According to r2SCAN+rVV10, CoF2 (space group P-3m1) (remark: the magnetic order is undecided) has a maximum magnetic moment on an individual atom of 2.62 μB, a J_s of 0.00 T and an energy gain of the FM state over the most stable alternative spin configuration of 0.0 meV per magnetic atom. As measured, CoF2 (rutile, P42/mnm) has an ordered moment of 2.57 μB (powder, for Co, neutron diffraction).